CoNi$_{2}$Zn (Pmmm) by DFT (r2SCAN) -> ρλ product along the least favorable axis 10.7 ×10⁻¹⁶ Ω m², spin polarization of the current 55 %
Y$_{6}$In$_{2}$N (Fm$\bar{3}$m) by DFT (r2SCAN) -> unscreened Drude plasma energy 2.49 eV, lowest plasmon energy 12.78 eV, −ε′/ε″ (633 nm) 0.28, solar absorptivity of the opaque material 47 %, visible light transmission (VLT) through a 10 nm film 34 %, average interband ε₂ between 800 and 2500 nm 30
C$_{12}$H$_{16}$N$_{4}$Na (C2/c) by r2SCAN+rVV10 -> mean atoms-in-molecules (AIM) charge on Na 0.87 e, mean atoms-in-molecules (AIM) charge on C 0.18 e, mean atoms-in-molecules (AIM) charge on N -1.22 e, mean atoms-in-molecules (AIM) charge on H 0.11 e
Fr5BrF4 (C2/m) by hybrid DFT (HSE06) -> calculated E$_{gap}$ 5.10 eV
Sc$_{3}$Ru$_{3}$AlGe$_{2}$ (P$\bar{6}$2m) by DFT (r2SCAN) -> V$_{zz}$(Sc) -2.19 ×10²¹ V/m², asymmetry parameter of the electric field gradient at Sc 0.62, magnitude of the Sc quadrupole coupling constant 11.7 MHz, frequency of the uppermost Sc NQR line 2.40 MHz, V$_{zz}$(Ru) 6.01 ×10²¹ V/m², asymmetry parameter of the electric field gradient at Ru 0.06
nitronium nitrate (dinitrogen pentoxide) by r2SCAN+rVV10 -> ratio of bulk to shear moduli (K/G) 2.37, longitudinal sound velocity 4.28 km s⁻¹, speed of sound (transverse waves) 2.23 km s⁻¹, Debye-averaged speed of sound 2.49 km s⁻¹, characteristic Debye temperature Θ 331 K, minimum lattice thermal conductivity κ$_{min}$ 0.97 W/m·K
La$_{2}$ZrPd$_{9}$ (P4/mmm) by DFT (r2SCAN) -> electron occupation of the 5d subshell per lanthanum atom 2.2, occupied La 5d band centre relative to E$_{F}$ -3.08 eV, electron occupation of the 4f subshell per lanthanum atom 0.3, occupied La 4f band centre relative to E$_{F}$ -2.63 eV, electron occupation of the 4d subshell per zirconium atom 2.7, occupied Zr 4d band centre relative to E$_{F}$ -3.28 eV
La4Ti5Si4O22 (C2/m) by hybrid DFT (HSE06) -> calculated E$_{gap}$ 1.06 eV
Y2ScZn3 (P-3m1) by DFT (r2SCAN) -> 450 nm reflectance 46 %, 550 nm reflectance 49 %, 633 nm reflectance 48 %, 650 nm reflectance 47 %
GdPtF$_{7}$ (P2$_{1}$/c) by DFT (r2SCAN) -> largest on-site spin moment (sphere-integrated) 6.84 Bohr magnetons, energy difference E$_{non}$-AM − E$_{AM}$ between the most stable non-altermagnetic and altermagnetic orders 0.0 meV per magnetic atom
sodium uranate(V) (R3c) by r2SCAN+U -> volume 14.4 Å³/atom [expt.: NaUO3 (Pnma): volume 14.11 Å³/atom (diffraction)]
Pd6Sn2P (P-62m) by DFT (r2SCAN) -> formation energy per atom -0.54 eV/atom
AgBIF4 (C2/m) by r2SCAN+rVV10 -> energy separation between the two highest valence bands 0.16 eV
AuTiS$_{2}$ (R$\bar{3}$m) by DFT (r2SCAN) -> intraband plasma frequency 3.73 eV, √⟨v_F²⟩ 4.97 ×10⁵ m/s, resistivity–mean free path product (ρλ) 17.9 ×10⁻¹⁶ Ω m², smallest intraband plasma frequency 3.60 eV, maximum plasma frequency 3.98 eV, product of resistivity and electron mean free path along the most favourable axis 17.7 ×10⁻¹⁶ Ω m²
MgMn$_{4}$O$_{8}$ (Pm) by r2SCAN+U shifted to the HSE06 gap -> refractive index n (λ → ∞) 2.32, ε$_{∞}$ 5.40, n at 589 nm 2.48, long-wavelength Δn 0.345, birefringence (λ = 589 nm) 0.378, direct-transition absorption onset at α = 1 × 10⁴ cm⁻¹ 2.73 eV
BaAlF$_{6}$ (Fm$\bar{3}$m) by DFT (r2SCAN) -> Al–F nearest-neighbor distance 1.79 angstrom, Ba–F nearest-neighbor distance 2.60 angstrom
Ag2SbO4 (P4122) by DFT (r2SCAN) -> Sb–O nearest-neighbor distance 1.98 angstrom, Ag–O nearest-neighbor distance 2.18 angstrom
YAmV$_{2}$O$_{8}$ (I$\bar{4}$m2) by DFT (r2SCAN) -> formation energy per atom -3.15 eV/atom
Ba3PtO4 (I4/mmm) by DFT (r2SCAN) -> modulus of rigidity (G) 33.2 GPa, modulus of elasticity 88.9 GPa, Poisson ratio (ν) 0.34, D$_{calc}$ 7.65 g/cm³, hydrostatic bulk modulus 83.4 GPa, universal elastic anisotropy (A$_{U}$) 5.8
KLiRhF$_{6}$ (P312) by DFT (r2SCAN) -> electron density-of-states effective mass 6.5 m_e, effective density of states in the conduction band at 300 K 4.1e+20 cm^-3, CB1–CB2 separation within the CBM spin channel 2.59 eV, opposite-spin CB edge relative to the overall CB minimum 2.39 eV, hole effective mass 21 m_e, hole density-of-states effective mass 13 m_e
SrAsS3 (P21/c) by r2SCAN+rVV10 -> elastic stiffness C46 -1.3 GPa
NpSbTe$_{4}$ (C2/m) by r2SCAN+rVV10 -> magnetic moment per atom 0.00 μ_B/atom
CsAgCl2 (Cmcm) by r2SCAN+rVV10 -> electron occupation of the 5p subshell per cesium atom 6.0, DOS-weighted average of E − E$_{VBM}$ over occupied Cs 5p states -7.53 eV, electron occupation of the 4d subshell per silver atom 9.9, DOS-weighted average of E − E$_{VBM}$ over occupied Ag 4d states -2.02 eV, electron occupation of the 3p subshell per chlorine atom 5.7, DOS-weighted average of E − E$_{VBM}$ over occupied Cl 3p states -2.58 eV
KTl$_{2}$SbI$_{6}$ (R3) by r2SCAN+rVV10 -> DOS-weighted average of E − E$_{VBM}$ over occupied Sb 5s states -7.99 eV, electron occupation of the 5p subshell per antimony atom 2.4, electron occupation of the 5p subshell per iodine atom 5.3, DOS-weighted average of E − E$_{VBM}$ over occupied I 5p states -1.38 eV